{"compound": "niobium disilicide", "space_group": "P6222", "expt.": "bulk modulus = 191.5 GPa (single crystal, resonant ultrasound spectroscopy)", "method": "r²SCAN", "bulk modulus [GPa]": 185}
{"compound": "aluminum", "space_group": "Fm-3m", "expt.": "bulk modulus = 70 GPa", "method": "r²SCAN", "bulk modulus [GPa]": 91}